First-principles data

We ran r²SCAN on orthorhombic CsHg2 (Imma, orthorhombic) and found that its heat of formation is -0.29 eV/atom.
When tetragonal germanium oxide is calculated with HSE, the theoretical band gap is 3.74 eV. Experimentally, it has a band gap of 4.68 eV (rutile, 10 K, optical absorption).
When orthorhombic V3BeN (Cmcm, orthorhombic) is calculated with r²SCAN, the phonon-limited resistivity at 300 K along the most conductive direction (r2SCAN) is 39.40 μΩ-cm, the r2SCAN electrical resistivity anisotropy ratio (max/min) is 1.49, the phonon-limited electrical resistivity at 77 K from the Ziman formula is 4.19 μΩ-cm, the temperature coefficient of the phonon-limited resistivity at 300 K in r2SCAN is 0.422 % per K, the Drude mean free time of electrons at 300 K from the r2SCAN functional is 11.5 fs and the unscreened plasma frequency ωp from the r²SCAN functional is 2.94 eV.
When NaSnP (R3m) is calculated with r2SCAN+rVV10, the static dielectric constant κ is 13.9.
We ran r²SCAN on CuTeS (P213) and found that its −ε′/ε″ (633 nm) is 0.00 and its reflectance R at λ = 633 nm is 38 %.
When NaZr2CO2 (P-3m1) is calculated with phonons alone in PBEsol, at 300 K, the electron mean free path λ (300 K) is 7.6 nm.
When GeSi2O6 (P31) is calculated with r²SCAN (remark: without LO-TO splitting), the highest optical phonon frequency at Γ is 1154 1/cm.
We ran GGA-PBEsol on KCo2As2 (I4/mmm) and found that its resistivity of a square wire of width 8 nm at 300 K is 32.0 μΩ-cm.
We ran HSE on tetragonal TlBiTi2O6 (I4mm, tetragonal) and found that its theoretical direct band gap is 3.01 eV.
We ran r2SCAN+rVV10 on monoclinic molybdenum(IV) sulfide (C2/m, monoclinic) and found that its theoretical band gap is 0.00 eV.
When zinc blende germanium carbide (F-43m, cubic) is calculated with r²SCAN, the mean atomic volume is 11.9 Å^3/atom.
We ran r²SCAN on β-molybdenum monoboride (Cmcm, orthorhombic) and found that its ωp,min over all directions is 6.10 eV, its largest principal plasma frequency is 7.66 eV, its √⟨v_F²⟩ is 6.62 10⁵ m/s, its bulk resistivity times mean free path, ρ0λ is 7.3 10⁻¹⁶ Ω m², its best-axis ρλ product is 5.7 10⁻¹⁶ Ω m² and its (ρλ)_max (worst axis) is 9.3 10⁻¹⁶ Ω m².
We ran r2SCAN, from the optical spectrum on rhombohedral tantalum(IV) sulfide (R3m, rhombohedral) and found that its Drude plasma frequency is 3.84 eV. When TaS2 (P63/mmc) is measured, the plasma energy is 2.98 eV (single crystal, in the basal plane, in-plane reflectivity).
When tetragonal SrRhN (P4_2/mmc, tetragonal) is calculated with GGA-PBEsol, the electron-phonon-coupling-weighted log-average phonon energy is 20.8 meV and the λep⟨(ħω)²⟩ is 462 meV².
We ran r2SCAN+U+rVV10 on cubic potassium manganese trichloride (Pm-3m, cubic) and found that its electron density-of-states effective mass is 1.89 m_0, its closest approach in energy of the next band to the lowest conduction band in the vicinity of the CBM is 0.15 eV, its minimum directional electron effective mass is 0.94 m_0, its electron effective mass in the heaviest direction is 0.94 m_0, its energy of the next band above the CBM at the same k-point, relative to the CBM is 0.25 eV and its hole DOS mass is 12.75 m_0.
When rhombohedral barium titanium oxide is calculated with GW (G0W0 from r2SCAN), the theoretical band gap is 4.25 eV. As measured, BaTiO3 (perovskite, P4mm) has a band gap of 3.3 eV (approximate).